compound  space group  experimental value  functional  atomic volume [Å³ per atom]
wurtzite HgSe  P63mc  HgSe (F-43m): volume 27.98 Å³/atom (diffraction)  DFT (r2SCAN)  29.7